Simulation summary

Task: estimate the MACE-MPA-0 (machine-learned potential) result for Ag2HgSnSe4 (I-42m).
Answer: cell volume per atom 29.3 Å³ per atom
In experiments on Ag2HgSnSe4 (Pmn21), the volume is 27.13 Å³/atom (diffraction).

Task: estimate the GFN1-xTB (tight binding) result for face-centered cubic Pd.
Answer: cell volume per atom 15.8 Å³ per atom
Experiment gives it a volume of 14.75 Å³/atom (diffraction).

Q: What does SCAN give for rhombohedral Al$_4$C$_3$ (biaxial ε$_∥$ = +1.5%, (0001) plane)?
A: The cell volume per atom is 11.7 Å³ per atom.
When unstrained Al4C3 (R-3m) is measured, the volume is 11.42 Å³/atom (diffraction).

Task: estimate the DFT (PBEsol) result for CaCr$_2$O$_4$ spinel (spin-unpolarized).
Answer: cell volume per atom 11.1 Å³ per atom
As measured, CaCr2O4 (Pmmn) has a volume of 11.79 Å³/atom (diffraction).

Task: estimate the optB88-vdW result for ScNbPS$_2$ (#160) (biaxial ε$_∥$ = -1.5%, (0001) plane).
Answer: cell volume per atom 19.3 Å³ per atom

Q: What does DFT (r2SCAN) give for zinc-blende CdTe (F-43m) (-0.5% uniaxial strain along [001])?
A: The cell volume per atom is 35.2 Å³ per atom.
When unstrained CdTe (F-43m) is measured, the volume is 34.01 Å³/atom (diffraction).

Task: estimate the PET-MAD-S 1.6 (machine-learned potential) result for W2GeSi3 (Cm) (+2% uniaxial strain along [001]).
Answer: cell volume per atom 13.9 Å³ per atom

Q: What does MEAM (force field) give for the Mn-Co-Ni compound MnCo$_4$Ni$_3$ (#115)?
A: The cell volume per atom is 11.2 Å³ per atom.

Task: estimate the DFT (r2SCAN) result for calcium fluoride (CaF$_2$) (#225) (-1.5% [110] uniaxial strain).
Answer: cell volume per atom 13.4 Å³ per atom
When unstrained CaF2 (Fm-3m) is measured, the volume is 13.58 Å³/atom (diffraction).

Task: estimate the DFT (PBEsol) result for Sn2FeNbO6 (P4/mmm).
Answer: cell volume per atom 12.2 Å³ per atom

Task: estimate the DFT (PBE) result for strontium cerium oxide (SrCeO$_3$) (#156).
Answer: cell volume per atom 15.7 Å³ per atom

Q: What does MACE-MPA-0 (machine-learned potential) give for LuIr3B2 (P6/mmm)?
A: The cell volume per atom is 13.3 Å³ per atom.

Q: What does DFT (PBE) give for face-centered cubic Ta?
A: The cell volume per atom is 18.8 Å³ per atom.
In experiments on Ta (P-421m), the volume is 18.44 Å³/atom (295 K, diffraction).

Task: estimate the MACE-MPA-0 (machine-learned potential) result for iron carbide (Fe$_3$C$_2$) (#139) (biaxial ε$_∥$ = +0.5%, (001) plane).
Answer: cell volume per atom 9.1 Å³ per atom

Task: estimate the PBE+D3 result for lithium carbide (LiC) (#71) (biaxial ε$_∥$ = +2.4%, (001) plane).
Answer: cell volume per atom 11.9 Å³ per atom
When unstrained LiC (Immm) is measured, the volume is 11.99 Å³/atom (diffraction).

Task: estimate the PBE+SOC result for Mg2Pb (Fm-3m) (at 3 GPa).
Answer: cell volume per atom 25.9 Å³ per atom
Measurements on Mg2Pb (Fm-3m) at ambient pressure find a volume of 26.38 Å³/atom (293 K, diffraction).

Task: estimate the MACE-MPA-0+D3(BJ) (machine-learned potential) result for strontium scandium niobium oxide (Sr$_2$ScNbO$_6$) (#87).
Answer: cell volume per atom 13.3 Å³ per atom

Task: estimate the DFT (PBEsol) result for indium gallium aluminum phosphide (InGaAlP$_3$) (#156).
Answer: cell volume per atom 21.9 Å³ per atom

Task: estimate the PBE+D4 result for GaAlNSb (R3m) (at 4 GPa).
Answer: cell volume per atom 17.1 Å³ per atom

Task: estimate the MACE-MPA-0 (machine-learned potential) result for CaFeO2 (P4/mmm).
Answer: cell volume per atom 13.0 Å³ per atom
When CaFeO2 (P4/mmm) is measured, the volume is 12.69 Å³/atom (diffraction).

Task: estimate the CHGNet 0.3.0 (machine-learned potential) result for stannite-type Cu$_2$ZnSnS$_4$ (biaxial ε$_∥$ = -0.8%, (001) plane).
Answer: cell volume per atom 20.3 Å³ per atom
In the lab, unstrained Cu2ZnSnS4 (I-4) shows a volume of 20.02 Å³/atom (293 K, diffraction).

Task: estimate the EAM (force field) result for TiCoCu2 (P4mm) (remark: doubtful: it relaxed to a cell whose proportions differ from the given one's by over 8%).
Answer: cell volume per atom 13.2 Å³ per atom

Task: estimate the DFT (PBE) result for copper sulfide (CuS$_2$) (#58) (+1.5% [100] uniaxial strain).
Answer: cell volume per atom 16.8 Å³ per atom
Measurements on unstrained CuS2 (P21) find a volume of 15.50 Å³/atom (293 K, diffraction).

Q: What does PET-MAD-S 1.6 (machine-learned potential) give for gallium indium nitride (GaIn$_2$N$_3$) (#156)?
A: The cell volume per atom is 14.2 Å³ per atom.